How well do first-principles methods describe HI3O8 (P21/c)?

Formation energy
- calculated, r²SCAN+rVV10: -0.397 eV/atom
- calculated, r²SCAN+D4: -0.375 eV/atom
- lab: -385.8 kJ/mol, or -0.3332 eV/atom (formation enthalpy, 298 K)

Volume
- calculated, r²SCAN+rVV10: 13.34 Å³/atom
- calculated, r²SCAN+D4: 13.57 Å³/atom
- lab: 13.78 Å³/atom (299 K, diffraction)